DFT results

## Co3Ni4Cu3 (space group P3m1, No. 156), biaxially strained by -3% in the (0001) plane
EAM (force field) results
strain energy: 25.08 meV atom⁻¹
mean in-plane stress σ∥ (positive = tensile): -12.79 GPa

## AgCu2In (space group P3m1, No. 156)
PBE+D3(BJ) results
remark: doubtful
density of states N(E) averaged over approximately EF ± 0.2 eV: 0.279 states/eV per atom

## rutile-type tungsten dioxide
DFT (PBE) results
remark: doubtful
density of states N(E) averaged over approximately EF ± 0.2 eV: 0.281 states/eV per atom

## Fe2VAs3 (space group Pm, No. 6)
DFT (PBE) results
cell volume per atom: 14.3 Å^3/atom

## MgY2O4 (space group I4/mmm, No. 139)
DFT (r2SCAN) results
cell volume per atom: 11.9 Å^3/atom

## In4AlSbAs6 (space group C222)
LAK results
theoretical band-gap energy: 0.00 eV

## CSi7 (space group R3m, No. 160)
DFT (PBEsol) results
lowest optical phonon frequency at Γ (imaginary shown as negative): 87.30 cm⁻¹

## Fe3Sn (space group Fm-3m, No. 225)
DFT (PBE) results
E_f: 0.09 eV/atom

## c-hafnia
r²SCAN+SOC results
theoretical band-gap energy: 4.30 eV
lab value: HfO2 (amorphous): band gap 5.7 eV (electron energy loss spectroscopy)

## copper cobalt sulfide (CuCo2S4) (space group Fd-3m, No. 227)
DFT (PBE) results
lattice constant a: 9.478 Å
density: 4.831 g/cm^3
nearest-neighbor distance averaged over all atoms: 2.255 Å
lab value: a = 9.46 Å (spinel), density 4.83 g/cm³ (carrollite, calculated from X-ray cell)

## GdYSi4 (space group I-4m2, No. 119), shear strain of +3.38% between the [001] and [100] directions
DFT (PBEsol) results
density of states N(E) averaged over approximately EF ± 0.2 eV: 0.469 states/eV per atom
spin polarization near the Fermi level: -13.45 %
maximum atom-resolved spin moment: 6.724 μ_B
strain energy: 1.897 meV atom⁻¹
shearing stress: 0.981 GPa

## Ga2AlAs3 (space group C222_1, No. 20)
SevenNet-0 (machine-learned potential) results
longitudinal wave velocity of the polycrystalline aggregate: 4.663 km/s
shear sound speed (polycrystalline): 2.508 km/s
Debye temperature from elastic wave velocities: 290.2 K

## Ga2PBr (space group P3m1, No. 156)
DFT (PBE) results
density of states N(E) averaged over approximately EF ± 0.4 eV: 0.142 states/eV per atom

## GeBrI, two-dimensional crystal
SevenNet-l3i5 (machine-learned potential) results
mean in-plane stiffness (2D Young's modulus): 25.26 N/m

## Ge3Si (space group R-3m, No. 166), biaxially strained by +1.5% in the (0001) plane
DFT (PBE) results
remark: doubtful: the gap is so narrow that the bands may be crossed or inverted
theoretical minimum direct band gap: 0.129 eV

## NbPtS2Se2 (space group C2/m, No. 12)
rVV10 results
average nearest-neighbor distance at the 6-coordinate Nb site: 2.588 Å

## SC16 GaAs (space group Pa-3), at 1 GPa
PET-OMat-S (machine-learned potential) results
cell volume per atom: 21.6 Å^3/atom
lab value: GaAs (F-43m) at ambient pressure: volume 22.59 Å³/atom (diffraction)

## PbVO3 (space group P4mm, No. 99), biaxially strained by +1.5% in the (001) plane
CHGNet 0.3.0 (machine-learned potential) results
remark: doubtful: it relaxed to a cell whose proportions differ from the given one's by over 8%
cell volume per atom: 14.9 Å^3/atom
lab value: unstrained PbVO3 (P4mm): volume 13.45 Å³/atom (90 K, diffraction)

## In2TaVO8 (space group Amm2, No. 38), uniaxial strain ∥ [010]: +2.4%
MACE-MPA-0 (machine-learned potential) results
cell volume per atom: 14.9 Å^3/atom

## β-Ga2O3 (space group C2/m), +3.38% shear strain between [001] and [010]
DFT (PBEsol) results
nearest-neighbor distance averaged over all atoms: 1.866 Å
smallest first-neighbour distance of oxygen: 1.840 Å
maximum first-shell bond length around oxygen: 2.122 Å

## magnesium oxide (MgO)
rVV10 results
density: 3.481 g/cm^3
nearest-neighbor distance averaged over all atoms: 2.126 Å
lattice constant a: 4.252 Å
average nearest-neighbor distance at the 4-coordinate Mg site: 2.126 Å
lab value: density 3.58 g/cm³ (periclase, 298 K), a = 4.21 Å (NaCl type, 273 K, regression of lattice parameter data, value at 0 C)

## Hf2ZrNbO8 (space group Amm2, No. 38)
MACE-MPA-0 (machine-learned potential) results
remark: without LO-TO splitting
highest optical phonon frequency at Γ: 660 cm⁻¹

## K2NaScF6 (space group I4/mmm, No. 139)
AM05 results
cell volume per atom: 15.6 Å^3/atom
lab value: K2NaScF6 (Fm-3m): volume 15.20 Å³/atom (diffraction)

## LuCo3P2 (space group P6/mmm, No. 191)
DFT (r2SCAN) results
remark: doubtful
spin polarization near the Fermi level: 41.84 %